PBE+rVV10L gives CrB-type SrSi a near-Fermi-level density of states (DOS, window half-width ≈ 0.2 eV) of 0.386 states/eV per atom.
DFT (PBEsol) gives NbNaN2 (space group No. 166) a unit cell dimension a of 3.108 Å, a lattice parameter c of 16.88 Å, a ρ_calc of 5.077 g/cm³, a mean nearest-neighbor separation of 2.197 Å and an average bond length from Na to its 6 closest atoms of 2.488 Å. As measured, it has a = 3.144, c = 16.942 Å (single crystal, single-crystal diffraction).
TPSS gives a (110) slab of orthorhombic tridymite (SiO2) (space group No. 20) (13.2 Å thick film) a VBM depth below vacuum of 6.54 eV. In the lab, SiO2 (amorphous) shows an ionisation energy of 9.4 eV.
PET-MAD-S 1.6 (machine-learned potential) gives zinc-blende Si0.5Sn0.5 a V/N of 27.4 Å3/atom.
DFT (PBE) predicts that Ca2SeSO6 (space group Pmn21) has a hole effective mass mh* harmonically averaged over directions of 2.857 m0 and an enthalpy of mixing ΔH_mix from the Pnma end members CaSeO3 and CaSO3 of 6.439 meV/atom.
RPBE predicts that the (100) surface of FeAlF5 (space group Immm) (9.0 Å film) has a conduction band minimum below the vacuum level of 3.72 eV.
DFT (PBEsol) gives N substituting for O (next to 2 W) in K2ZrWO6 (space group P4/mmm) (16.7% N) (remark: doubtful) a near-Fermi-level density of states (DOS, window half-width ≈ 0.4 eV) of 0.376 states/eV per atom.
DFT (PBE) predicts that a fluorine-for-oxygen substitution (site 2 of 6) in ZnHgSeSO8 (space group No. 6) (sublattice concentration 1/16) has a total magnetization of the cell of 0.926 μ_B and a largest single-site spin moment (m_max) of 0.135 μ_B.
DFT-LDA gives a zirconium-for-niobium substitution in ferroelectric NbLiO3 (space group No. 161) (sublattice concentration 1/8) a unit cell dimension a of 5.087 Å, a lattice parameter c of 13.77 Å, a mean dopant–neighbour distance over the 6 closest atoms of 2.069 Å and a relative change in volume per atom of 1.168 %.
DFT (PBE) predicts that HgGeSb2(11-20) surface (space group No. 160) (9.0 Å thick film) (remark: doubtful: it includes the strain energy of another functional's geometry) has a surface energy σ of 0.22 J/m^2.
B3LYP gives monoclinic CsH2PO4 (space group No. 11) a calculated VBM–CBM gap of 7.10 eV.
DFT (PBE) gives a nitrogen-for-oxygen substitution (site 3 of 6) in Zn2MgO3 (space group No. 156) (x_N = 16.7%) a unit cell dimension a of 3.283 Å, a lattice parameter c of 16.09 Å, a mean dopant–neighbour distance over the 4 closest atoms of 2.038 Å and a relative change in volume per atom of 1.553 %.
r2SCAN+rVV10 gives Sb substituting for Te (site 3 of 4) in MoSeTe (space group Pm) (12.5% Sb) a near-Fermi-level density of states (DOS, window half-width ≈ 0.4 eV) of 0.360 states/eV per atom.
DFT-LDA gives the (001) surface of Ni3Sn2Bi2 (space group C2/m) (5.2 Å film) a work function Φ of 4.32 eV.
DFT (PBEsol) gives the (100) surface of Ga3As2Sb (space group Imm2) (4.1 Å film) a surface energy σ of 0.51 J/m^2.
PET-OMat-S (machine-learned potential) predicts that VTiSi2 (space group No. 25) has a V/N of 14.1 Å3/atom.